| Formula | Space group | Case | Method | Calculated band gap Eg [eV] | measured |
|---|---|---|---|---|---|
| HfTi₂Zr₃N₄ | Cm, #8 | - | GGA-PBEsol | 0.0 | - |
| Zr₃Ge₃N₈ | C2, #5 | - | PBE0@PBE | 3.6 | - |
| Pb₂SSe | P3m1, #156 | (112̄0) face, slab thickness = 4.2 Å | TPSS | 1.4 | bulk PbS0.5Se0.5 (alloy, Fm-3m): band gap 0.33 eV (300 K) |
| CsKS | F4̄3m, #216 | - | HSE06@PBE | 3.0 | - |
| CdI2-type MgCl₂ | - | - | HSE06@PBE | 6.9 | MgCl2 (R-3m): band gap 9.2 eV |
| NaCl-type CsCl | - | (001) face, slab thickness = 3.5 Å | GGA-PBE | 4.4 | bulk CsCl (CsCl type, Pm-3m): band gap 8.3 eV (mostly low-temperature values) |
| HfO₂ | P4₂/nmc, #137 | (100) face, slab thickness = 9.0 Å | HSE06@PBE | 4.8 | bulk HfO2 (phase not stated): band gap 5.8 eV |
| 3R-WS2 | R3m | sheet, 2 layers | PBE0@PBE | 2.6 | WS2 (R3m): optical gap 2.0 eV (nanostructure, 1 layer, 295 K, photoluminescence) |
| FeNiB₂ | Amm2, #38 | (110) face, slab thickness = 4.1 Å | GGA-PBEsol | 0.0 | - |
| β-Si₃N₄ | - | - | WC | 4.0 | Si3N4 (amorphous): band gap 5.0 eV (298 K) |
| CdSiCTe | R3m, #160 | (112̄0) face, slab thickness = 5.8 Å | DFT-LDA | 0.7 | - |
| TiW2 | P-3m1 | (11-20) surface, 4.4 Å film | GGA-PBEsol | 0.0 | - |
| Hf₃SSe₅ | Cm, #8 | sheet, 1L | HSE06@PBE | 1.4 | - |
| 1T-HfSe₂ | P3̄m1, #164 | sheet, 1L | HSE06@PBE | 1.3 | HfSe2 (P-3m1): band gap 1.13 eV (n-type) |
| LiO₄I | I4₁/a, #88 | - | PBE0@PBE | 4.4 | - |
| HfWO₄ | P2₁, #4 | (001) face, slab thickness = 10.3 Å | GGA-PBE | 0.0 | - |
| In₂AlGaO₆ | R3, #146 | - | GGA-PBE | 1.9 | - |
| MoO₃-II | P2₁/m, #11 | sheet, 2-layer | HSE06@PBE | 3.3 | bulk MoO3 (Pnma): optical gap 3.05 eV |
| Y₅InN₆ | C2/m, #12 | - | GGA-PBE | 0.7 | - |
| Sc2GaN3 | Immm | (010) surface, 4.5 Å film | GGA-PBE | 1.4 | - |
| KSnAs | P6₃mc, #186 | (101̄0) face, slab thickness = 3.6 Å | HSEsol | 1.1 | bulk KSnAs (P63mc): optical gap 0.65 eV (from a Tauc plot for an indirect gap, at an unstated temperature, by diffuse reflectance) |
| CdI2-type MgI2 | P-3m1 | sheet, 2 layers | PBE+D3(BJ) | 3.6 | - |
| rock-salt MgS | Fm3̄m, #225 | - | r2SCAN meta-GGA | 3.4 | - |
| wurtzite ZnS | P63mc | (10-10) surface, 13.1 Å film | HSE06@PBE | 3.5 | bulk ZnS (2H, P63mc): band gap 3.91 eV (2 K, gap at Gamma) |
| MoSeTe | Pm, #6 | sheet, 2-layer | PBE+D3(BJ) | 0.0 | - |
| Cd₆ZnHgSe₈ | P1, #1 | - | revTPSS | 0.6 | - |
| LiVO2 | R-3m | (11-20) surface, 4.1 Å film | AM05 | 0.0 | - |
| Cu | Fm-3m | (111) surface, 10.3 Å film | DFT-LDA | 0.0 | bulk Cu (Fm-3m): band gap 0 eV (a metal, no gap) |
| LiI | Fm-3m | - | HSE06@PBE | 5.3 | band gap 6.1 eV (rock salt, mostly low-temperature values) |
| Ga₃AlN₄ | P3m1, #156 | (112̄0) face, slab thickness = 7.9 Å | HSE06@PBE | 3.2 | Ga3AlN4 (alloy, P63mc): band gap 3.95 eV (film, 106 nm, 300 K, spectroscopic ellipsometry) |
| InGaAlAs₃ | Cm, #8 | (010) face, slab thickness = 6.2 Å | HSE06@PBE | 0.9 | - |
| AgGaBr₄ | C2/m, #12 | sheet, 1L | DFT-LDA | 1.3 | - |